Simulation summary

AgInSe<sub>2</sub> (R3m) was studied in DFT-r2SCAN, where its volume per atom equals 28.3 Å³/atom. In experiments on AgInSe2 (I-42d), the volume is 27.27 Å³/atom (diffraction).

Within DFT-r2SCAN, Cu4Ge2TeSSe4 (Cm) (2 + 2 superlattice) is found to have a mean nearest-neighbour (NN) distance of sulfur for a coordination number of 4 of 2.342 Å and a mean nearest-neighbour (NN) distance of tellurium for a coordination number of 4 of 2.579 Å.

Ag<sub>2</sub>In (Cmcm) was studied in r²SCAN+SOC (remark: doubtful: it includes the strain energy of another functional's geometry), where its E<sub>f</sub> equals -0.05 eV/atom.

LiYbAg<sub>2</sub>SbP (P-3m1) (2/2 superlattice) was studied in PET-OMat-S (machine-learned potential), where its G<sub>H</sub> equals 25.24 GPa, its isotropic Young's modulus in the Voigt–Reuss–Hill (VRH) scheme equals 67.77 GPa, its elastic stiffness constant C<sub>11</sub> equals 131.2 GPa, its elastic stiffness constant C<sub>12</sub> equals 53.94 GPa, its elastic stiffness constant C<sub>13</sub> equals 44.50 GPa and its elastic stiffness constant C<sub>33</sub> equals 103.5 GPa.